DFT results

According to GFN1-xTB (tight binding), WMoS2Se2 in Pm has a calculated lowest direct bandgap of 1.678 eV. Measurements on WMoS2Se2 (alloy, P63/mmc) find an optical gap of 1.74 eV (nanostructure, UV-Vis absorbance).
At the HSE06@PBE level, vacancy-ordered double perovskite Cs₂TeCl₆ shows a calculated lowest direct bandgap of 3.647 eV.
At the r²SCAN level, H₂CdGeO₄ in No. 6 shows a calculated lowest direct bandgap of 2.104 eV.
At the r2SCAN0 level, Sc₂InAlN₄ in No. 47 (-0.75% biaxial strain in the (001) plane) shows a calculated lowest direct bandgap of 3.008 eV.
According to LDA, CaHBr in No. 194 (on the lattice of CaHI) has a calculated lowest direct bandgap of 3.474 eV.
According to PBE0@PBE, CsCdN₃O₆ in No. 146 has a calculated lowest direct bandgap of 4.949 eV.
According to LDA+U, HfGe₂SiO₈ in No. 12 (on the lattice of HfTi2SiO8) has a calculated lowest direct bandgap of 1.877 eV.
According to PBE0@PBE, Cd2SSe in Cm has a calculated lowest direct bandgap of 2.393 eV.
According to HSE03, HfZrTiSiO₈ in No. 119 has a calculated lowest direct bandgap of 5.090 eV.
At the PBEsol0 level, HfSnS₂Se₂ in No. 156 (-3% biaxial strain in the (0001) plane) shows a calculated lowest direct bandgap of 2.587 eV.
At the rSCAN level, LuVS₄ in No. 141 (-3% uniaxial strain along [110]) shows a calculated lowest direct bandgap of 0.859 eV.
According to r2SCAN+rVV10, SnGeS2 in Pmn21 has a calculated lowest direct bandgap of 1.299 eV.
According to HSE06, beta-Si₃N₄ in No. 176 (+1.6% biaxial strain in the (0001) plane) has a calculated lowest direct bandgap of 6.115 eV. Experimentally, unstrained Si3N4 (c (cubic), Fd-3m) has a band gap of 4.8 eV.
According to PBE0@PBE, KAsO₂ in No. 57 has a calculated lowest direct bandgap of 5.903 eV.
At the GW (G₀W₀@LDA) level, HfZrO₄ in No. 115 (+1.5% biaxial strain in the (001) plane, other dimensions held) shows a calculated lowest direct bandgap of 5.940 eV.
At the PBEsol level, RbKH₄N₂ in No. 6 (-0.75% uniaxial strain along [100]) shows a calculated lowest direct bandgap of 2.310 eV.
At the LAK level, In₃B₅N₈ in No. 5 shows a calculated lowest direct bandgap of 2.768 eV.
According to GW (G₀W₀@PBE), InAlN₂ in No. 166 has a calculated lowest direct bandgap of 3.284 eV. As measured, Al0.5In0.5N (alloy, wurtzite, P63mc) has an optical gap of 2.56 eV (film, sputtered on sapphire, degenerate n-type 10^20-10^21 cm-3, Burstein-Moss shifted).
At the LDA level, TiO₂ in No. 62 shows a calculated lowest direct bandgap of 3.326 eV. As measured, TiO2 (anatase, I41/amd) has a smallest direct gap of 3.5 eV.
According to PBE, HfSiC2 in P63mc has a calculated lowest direct bandgap of 1.080 eV.
According to HSE06, a sheet of Sn2GeS6 has a calculated lowest direct bandgap of 2.348 eV.
According to revTPSS, H₂Cd₂SiO₅ in No. 44 (on the lattice of H2Zn2SiO5) has a calculated lowest direct bandgap of 2.245 eV.
According to HSE06@PBE, 2H-SnS2 in P-3m1 (-2.4% biaxial strain in the (0001) plane) has a calculated lowest direct bandgap of 2.704 eV. When unstrained SnS2 (CdI2 type, P-3m1) is measured, the smallest direct gap is 2.88 eV (single crystal, forbidden direct transitions, optical absorption).
At the HSE06 level, an atomically thin sheet of CdSn₂O₃ (on the lattice of MgSn2O3) shows a calculated lowest direct bandgap of 2.114 eV.